Calculated properties

- Hf₅N₅O₂ (space group C2/m): DFT-LDA computed band gap 0.00 eV
- As₂Se₃ (space group P2₁/c): HSE06 hybrid DFT (remark: doubtful: the k-points may have missed a band edge, or a crossing of bands) computed band gap 1.59 eV; vs experiment: band gap 1.85 eV
- zincblende GaN(110), 6.4 Å film: PBE0@PBE computed band gap 3.32 eV; vs experiment: bulk GaN (zincblende, F-43m): band gap 3.3 eV (0 K, direct)
- Ta₂FeTiBa₄O₁₂ (space group I4/mmm): HSE06 hybrid DFT computed band gap 0.00 eV
- GaIn₂Al₂As₅ (space group Pm): SCAN computed band gap 0.69 eV
- Mg₂KCsF₆ (space group Fm-3m): vdW-DF-C09 computed band gap 6.70 eV
- InGaO3 (space group R3c), (11-20) surface, 10.5 Å film: HSE06@PBE computed band gap 2.99 eV; vs experiment: bulk InGaO3 (β-Ga2O3 type, C2/m): band gap 3.3 eV (approximate)
- Bi₂Te₂S (space group R3m): HSE06@PBE computed band gap 0.96 eV; vs experiment: Bi2Te2S (R-3m): band gap 0.22 eV (polycrystal, from the Seebeck coefficient against temperature)
- Al₅PAs₃Sb (space group Imm2): HSEsol computed band gap 1.73 eV
- 1T-HfSe₂ (space group P-3m1): DFT-LDA (remark: doubtful: the gap is so narrow that the bands may be crossed or inverted) computed band gap 0.14 eV; vs experiment: band gap 1.13 eV (1T octahedral layered)
- α-GeSe (space group Pnma): rev-vdW-DF2 computed band gap 0.66 eV; vs experiment: band gap 1.08 eV (powder, optical reflectance)
- Ta₂O₅(010) (space group Cmmm), 6.6 Å film: BLYP computed band gap 1.76 eV; vs experiment: bulk Ta2O5 (phase not stated): band gap 4.2 eV (300 K)
- rutile-type ZrO₂(100) (space group P4₂/mnm), 4.9 Å film: HSE06@PBE computed band gap 6.03 eV; vs experiment: bulk ZrO2 (phase not stated): band gap 5.8 eV
- ordered Zr₀.₅Ti₀.₅C (space group Pmmn): DFT (PBE) computed band gap 0.00 eV
- TiO(10-10) (space group P-62m), 11.4 Å film: r2SCAN meta-GGA computed band gap 0.00 eV
- BaPbZr2O6 (space group P4/mmm): SCAN computed band gap 3.77 eV